First-principles data

crystal & symmetry & system & functional & remark & result & experimental value \\
\hline
C2H7NS & Cc, No. 9 & at a pressure of 3 GPa & TASK & - & m_e* 2.48 m₀ & - \\
Na3ReH6 & Fm-3m, No. 225 & - & PBEsol & - & D(E) averaged from about 0.2 eV below to about 0.2 eV above E_F 0.435 states/eV per atom; spin polarisation near the Fermi level -100 %; maximum local spin moment 0.681 μ_B & - \\
caesium silver bismuth bromide double perovskite & - & +1.2% biaxial strain parallel to (001) & PET-OMat-S (machine-learned potential) & - & strain energy per atom 0.817 meV atom⁻¹; avg. in-plane stress (+ = tension) 0.296 GPa & - \\
rubidium hexafluoroplatinate(IV) & P-3m1, No. 164 & - & PBEsol & - & calculated E_g (direct) 2.588 eV & - \\
Hf3Zr2VN6 & P3m1, No. 156 & - & HSE06 & - & calculated band-gap energy 0.00 eV & - \\
LaNiO2 & P4/mmm, No. 123 & - & LAK & - & magnetization M 0.24 Bohr magnetons per atom & - \\
Co6HfTaTiSi6 & Fmm2, No. 42 & - & PET-OMat-S (machine-learned potential) & - & lowest zone-center optical phonon frequency (negative if imaginary) 69.14 1/cm & - \\
Sc2CoGaGe & C2/m, No. 12 & - & PBEsol & - & D(E) averaged from about 0.2 eV below to about 0.2 eV above E_F 0.678 states/eV per atom & - \\
ScCoBC & Pmm2, No. 25 & - & r²SCAN+rVV10 & - & mean atomic volume 10.9 Å^3/atom & - \\
GaAlN2 & C2/m, No. 12 & - & r²SCAN+D4 & - & calculated band-gap energy 0.96 eV & - \\
Ti3Mo2Al & P4/mmm, No. 123 & - & v2-sregTM & - & D(E) averaged from about 0.2 eV below to about 0.2 eV above E_F 1.012 states/eV per atom & - \\
Mn2SeTe & Pmmn, No. 59 & +1% biaxial strain parallel to (001) & PBEsol & not the ground state & mean atomic volume 20.0 Å^3/atom & - \\
Cd3HgS3Se & Amm2, No. 38 & - & PET-OMat-S (machine-learned potential) & - & mean atomic volume 27.3 Å^3/atom & - \\
MnCo2Tl3 & P4/mmm & - & PBEsol+DMFT & - & long-time d-shell moment in the paramagnet (maximum over sites) 3.760 μ_B; maximum instantaneous local moment of a d shell 3.850 μ_B & - \\
Ru2RhNiAl4 & P4mm, No. 99 & - & PBEsol & without LO-TO splitting & highest optical phonon frequency at Γ 397 1/cm & - \\
elemental bromine & Cmce, No. 64 & at a pressure of 4 GPa & rVV10 & - & mean atomic volume 26.5 Å^3/atom & Br (Cmce) at ambient pressure: volume 32.25 Å³/atom (80 K, diffraction) \\